Task: estimate the rev-vdW-DF2 result for lithium iodide (space group P-3m1) (uniaxial strain ∥ [1-100]: +1%).
Answer: volume 33 Å³ per atom
Experimentally, unstrained LiI (Fm-3m) has a volume of 27.00 Å³/atom (diffraction).

Q: What does GGA-PBEsol give for BaSr2Bi2 (space group P-3m1) (same cell size and shape as BaSr2Sb2) (remark: without LO-TO splitting)?
A: The highest zone-center phonon is 122 cm⁻¹.